Benchmark for Ag4O2N2S (Pna21)

### Volume
| source | value | notes |
|---|---|---|
| r²SCANh | 15.06 Å³/atom | calculated |
| r²SCAN | 15.04 Å³/atom | calculated |
| expt. | 14.97 Å³/atom | diffraction |